rhombohedral AlBP$_{2}$ in R3m; PBEsol; lattice constant a 3.503 Å; lattice constant c 17.84 Å; D$_{calc}$ 2.620 g/cm³; average distance from each atom to its closest neighbor 2.075 Å; shortest B–X distance (X in the first shell) 1.965 Å; longest B–X distance (X = first-shell neighbor) 2.111 Å
rutile germania, (001) biaxial strain, ε = -1.5%; PBEsol; elastic modulus C$_{33}$ 529.1 GPa; elastic modulus C$_{44}$ 153.1 GPa; E$_{strain}$ 5.253 meV per atom; mean in-plane normal stress in the tension-positive convention -5.871 GPa; Poisson's ratio (Hill) 0.274; longitudinal wave velocity of the polycrystalline aggregate 8.379 km s⁻¹ [measured: unstrained GeO2 (P42/mnm): C33 599.4 GPa (single crystal, ultrasonics); unstrained GeO2 (rutile structure, P42/mnm): C44 161.5 GPa (298 K); unstrained GeO2 (rutile, P42/mnm): Poisson's ratio 0.256 (293 K, Hill average of single-crystal elastic constants, ultrasonic pulse), longitudinal speed of sound 8.56 km/s (293 K, Hill average of single-crystal elastic constants, ultrasonic pulse)]
AlB2-type zirconium diboride, (11$\bar{2}$0) biaxial strain, ε = -1.6%; PBE; near-Fermi-level density of states (DOS, window half-width ≈ 0.2 eV) 0.102 states/eV per atom; E$_{strain}$ 10.63 meV per atom; mean in-plane normal stress in the tension-positive convention -10.17 GPa
Ta2VN3 in P-6; r2SCAN; cell volume per atom 10.7 Å³/atom